crystal & space group & functional & result & expt. \\
\hline
rhombohedral PbBiTe$_{4}$ & R$\bar{3}$m & r2SCANh & calculated minimum vertical gap between the valence and conduction bands 0.87 eV; volumetric mass density 7.22 g cm⁻³; E$_{hull}$ (compound itself excluded from the hull) 44 meV/atom & - \\
monoclinic Cu$_{3}$CoRh$_{2}$O$_{6}$ & C2/m & r2SCAN+U & calculated minimum vertical gap between the valence and conduction bands 1.31 eV & - \\
ZnAl2S4 & I-4 & HSE06 & calculated minimum vertical gap between the valence and conduction bands 4.36 eV; volumetric mass density 2.79 g cm⁻³; E$_{hull}$ (compound itself excluded from the hull) 13 meV/atom & ZnAl2S4 (wurtzite, P63mc): density 2.65 g/cm³ \\
triclinic Mg$_{5}$ZrTa$_{2}$N$_{8}$ & P1 & HSE06 & calculated minimum vertical gap between the valence and conduction bands 2.90 eV & - \\
SrCuSF & P4/nmm & HSE06 & calculated minimum vertical gap between the valence and conduction bands 2.87 eV; calculated band gap with SOC 2.86 eV & band gap 3.1 eV \\
orthorhombic SiS$_{2}$ & - & HSE06+D3 & calculated minimum vertical gap between the valence and conduction bands 4.24 eV; volumetric mass density 2.20 g cm⁻³; E$_{hull}$ (compound itself excluded from the hull) 9 meV/atom & density 2.02 g/cm³ (orthorhombic) \\
triclinic CaAl$_{2}$SiS$_{6}$ & P1 & HSE06 & calculated minimum vertical gap between the valence and conduction bands 4.27 eV & - \\
rhombohedral InTaBr$_{3}$ & R$\bar{3}$ & r2SCAN & calculated minimum vertical gap between the valence and conduction bands 0.72 eV & - \\